MgS2Se2Zn3 in R3m, No. 160 | r2SCAN | formation energy from the elements: -0.8 eV atom⁻¹
Al2Cu2Rh in Cm, No. 8, keeping the AgCu2Al2 lattice | r2SCAN | density of states within about 0.2 eV of the Fermi energy: 0.335 states/eV per atom | free-carrier plasma energy averaged over all directions: 4.861 eV | ⟨ρλ⟩ (orientational average): 13.40 10⁻¹⁶ Ω m²
B6Hf2Mg in P6/mmm, No. 191 | r2SCAN | calculated energy band gap: 0.0 eV
GeSc2Se in R-3m, No. 166, +3.38% [0001]/[1-100] shear strain | LDA | lowest zone-center optical phonon frequency (negative if imaginary): 154.9 cm-1
ScZr3Ga2 in P-4m2 | MACE-MPA-0 (machine-learned potential) | compression modulus: 79 GPa
Al4AsPSb2 in R3m, No. 160 | PBEsol (remark: without LO-TO splitting) | highest phonon wavenumber at q = 0 (without LO–TO splitting): 415 cm-1
Au2CdSe3SiTe in Cm, No. 8 | PBEsol | formation energy from the elements: -0.2 eV atom⁻¹
tetragonal YNbO4 in I41/a, +1.6% biaxial strain in the (001) plane | PBEsol (remark: without LO-TO splitting) | highest phonon wavenumber at q = 0 (without LO–TO splitting): 773 cm-1; vs expt.: unstrained YNbO4 (M fergusonite (monoclinic), C2/c): highest zone-centre phonon = 832 cm⁻¹ (Raman-active modes only, Raman spectroscopy)
rocksalt zinc oxide in Fm-3m, No. 225, uniaxial [001] strain of +1% | PBEsol | calculated minimum direct band gap: 2.149 eV; vs expt.: unstrained ZnO (P63mc): band gap = 3.2 eV (bulk)
Ni3PtTa6 in Amm2, No. 38 | PBEsol (remark: doubtful: it relaxed to a cell whose proportions differ from the given one's by over 8%) | volume: 15 A^3/atom
GeN2PTi4 in P-6m2, No. 187, keeping the V4GePN2 lattice | r2SCAN | density of states within about 0.2 eV of the Fermi energy: 0.392 states/eV per atom
GeTi2 in I4/mmm, No. 139 | r²SCAN+SOC | formation energy from the elements: -0.6 eV atom⁻¹
LiTe2V in P63/mmc, No. 194 | PBEsol | lowest zone-center optical phonon frequency (negative if imaginary): 35.71 cm-1
Al2BaCd3Si2SrZn in P1, No. 1 | HSE06 | density of states within about 0.4 eV of the Fermi energy: 0.230 states/eV per atom | excess enthalpy over a mechanical mixture of C2 Sr2ZnCd3Al2Si2 and C2 Ba2ZnCd3Al2Si2: 3.559 meV atom⁻¹
As4Be2SiSn in I-4, No. 82 | PBEsol | lowest zone-center optical phonon frequency (negative if imaginary): 90.54 cm-1
cubic boron phosphide, uniaxial [001] strain of -2.4% | PBEsol | volume: 11 A^3/atom; vs expt.: unstrained BP (F-43m): volume = 11.68 Å³/atom (diffraction)
CaPZn in C2/m, No. 12, uniaxial [010] strain of +1% | HSE06 | lowest zone-center optical phonon frequency (negative if imaginary): 123.0 cm-1
ZrGeO4 (zirconium germanate) in I41/amd, No. 141, +0.5% isotropic strain within the (001) plane | PBEsol (remark: without LO-TO splitting) | highest phonon wavenumber at q = 0 (without LO–TO splitting): 874 cm-1; vs expt.: unstrained ZrGeO4 (I41/a): highest zone-centre phonon = 802 cm⁻¹ (powder, Raman spectroscopy)
AlHf2Ti in P4/mmm, No. 123 | r2SCAN | volume: 19 A^3/atom
Al4Cu2Pt in Cmmm, No. 65 | PBEsol | density of states within about 0.2 eV of the Fermi energy: 0.186 states/eV per atom
Ni2O6PbSn in R3, No. 146 | MACE-MPA-0 (machine-learned potential) | compression modulus: 165 GPa
As2B7P3Sb2 in R3m, No. 160 | GW (G₀W₀@r²SCAN) | calculated energy band gap: 0.8 eV
GeNi3 in I4/mmm, No. 139 | SG4 | volume: 11 A^3/atom
sinoite (disilicon dinitride oxide), -1.5% isotropic strain within the (010) plane | HSE06 | calculated energy band gap: 6.9 eV
AgCaH4Rb in I4mm, No. 107 | PBEsol | volume: 18 A^3/atom
PdPtW in Cmcm, No. 63, +3.6% isotropic strain within the (100) plane | PET-MAD-S 1.6 (machine-learned potential) | lowest zone-center optical phonon frequency (negative if imaginary): 65.25 cm-1
B2Co3Y in P6/mmm, No. 191, external pressure of 5 GPa | r2SCAN | ΔV/V_0: -2.147 %
MoN6V5 in P-62m, No. 189 | PBEsol+DMFT | highest long-lived on-site d-electron moment in the paramagnetic (PM) phase: 0.074 μB | largest unscreened (instantaneous) d-shell local moment: 1.670 μB | mass enhancement m*/m: 1.219
Br6Cs2KMo in Fm-3m, No. 225 | HSEsol | volume: 36 A^3/atom
FSTb in P4/nmm, No. 129 | PBEsol | volume: 16 A^3/atom; vs expt.: volume = 16.55 Å³/atom (diffraction)
AlNb6Sb in Pm-3, No. 200 | HSE06 | density of states within about 0.2 eV of the Fermi energy: 1.068 states/eV per atom
AuBa2P in R3m, No. 160 | PET-OMAD-S (machine-learned potential) (remark: without LO-TO splitting) | highest phonon wavenumber at q = 0 (without LO–TO splitting): 202 cm-1